Calculated properties

formula & space group & theory & average volume per atom [A^3/atom] & experiment \\
\hline
TaVO$_5$ & P2/m & GGA-PBEsol & 12.5 & TaVO5 (Pnma): volume 16.19 Å³/atom (diffraction) \\